DFT results

With MACE-MPA-0 (machine-learned potential), we obtain for In<sub>4</sub>NPSb<sub>2</sub> (R3m, #160) a V/N of 27.9 Å^3/atom.
With CHGNet 0.3.0 (machine-learned potential), we obtain for hcp Co (P6<sub>3</sub>/mmc, #194) a V/N of 10.9 Å^3/atom. In the lab, it shows a volume of 11.08 Å³/atom (diffraction).
Calculations on BaSrTi2O6 (Amm2) with MACE-MPA-0 (machine-learned potential) yield a V/N of 12.9 Å^3/atom.
Calculations on CuPt-ordered InGaAs<sub>2</sub> with DFT-r2SCAN yield a V/N of 25.6 Å^3/atom.
With DFT-PBEsol, we obtain for Pt<sub>3</sub>Ta<sub>2</sub>Se<sub>8</sub> (Pbam, #55) (-3% equibiaxial strain in (001)) a V/N of 21.2 Å^3/atom.
With RPBE, we obtain for TaW (Cmmm) (-3% uniaxial strain along [100]) a V/N of 17.1 Å^3/atom.
With MACE-MPA-0 (machine-learned potential), we obtain for CoGe (Pnma, #62) a V/N of 13.2 Å^3/atom.
With r2SCAN+D3(BJ)-ATM, we obtain for rock-salt CaTe (Fm-3m) a V/N of 31.9 Å^3/atom. In experiments on it, the volume is 31.93 Å³/atom (diffraction).